Calculated properties

DFT (LDA) predicts that Y2C2IBr in Cm has a V/N of 21.5 Å³/atom.
SevenNet-l3i5 (machine-learned potential) gives LaNiBN in P4/nmm a V/N of 13.1 Å³/atom. In experiments on it, the volume is 13.29 Å³/atom (diffraction).
DFT-PBEsol predicts that Mg3Sb2P4 in P-43m has a V/N of 25.3 Å³/atom.
DFT (LDA) gives PtCuSn2 in P-3m1 a V/N of 18.8 Å³/atom.
DFT-PBEsol predicts that Hf4WC5 in Immm has a V/N of 11.8 Å³/atom.
DFT-PBE gives HfTaNbC3 in I4mm a V/N of 11.6 Å³/atom.
DFT-r2SCAN gives vacancy-ordered double perovskite Cs2SnCl6 in Fm-3m a V/N of 31.8 Å³/atom. Experimentally, it has a volume of 30.97 Å³/atom (diffraction).
MACE-MPA-0 (machine-learned potential) gives WMo3N4 in P-6m2 a V/N of 9.9 Å³/atom.
DFT-PBE gives Sn3PbS4 in Pm-3m a V/N of 25.5 Å³/atom.
SevenNet-l3i5 (machine-learned potential) predicts that HgZnSe2 in R3m has a V/N of 27.1 Å³/atom.
PET-OMat-S (machine-learned potential) gives Cd9ZnHg2S12 in Cm a V/N of 25.8 Å³/atom.
rigid-ion Morse (force field) predicts that TiGeO4 in Cmmm has a V/N of 9.9 Å³/atom.
DFT-PBEsol gives cadmium thiogallate (CdGa2S4) a V/N of 22.1 Å³/atom. Experiment gives it a volume of 22.37 Å³/atom (diffraction).
PET-OMat-S (machine-learned potential) gives PtPd2NiSi2Ge2 in Pm a V/N of 15.2 Å³/atom.
PET-OMAD-S (machine-learned potential) predicts that CaZnC2O6 in R-3 has a V/N of 10.7 Å³/atom.
DFT-PBE gives Ga2Al2P3As in Cm a V/N of 21.5 Å³/atom.
DFT-PBEsol gives SnSiO4 in C2221 a V/N of 16.1 Å³/atom.
DFT-PBE gives NbW in Cmme a V/N of 17.0 Å³/atom.
DFT-PBE predicts that beta-Ga2O3 in C2/m has a V/N of 11.0 Å³/atom. Measurements on Ga2O3 (C2/m) find a volume of 10.44 Å³/atom (273 K, diffraction).
SevenNet-0 (machine-learned potential) gives Ga3BiO7 in R3m a V/N of 13.0 Å³/atom.
DFT-PBEsol gives In2AlAs3 in Imm2 a V/N of 26.2 Å³/atom.
DFT-PBE gives WMoSi4 in C2/m a V/N of 13.6 Å³/atom.
PET-OMat-S (machine-learned potential) gives FePtNi2 in Pmmm a V/N of 12.4 Å³/atom.
DFT-PBE gives SnSi2Ge in Fmm2 a V/N of 26.3 Å³/atom.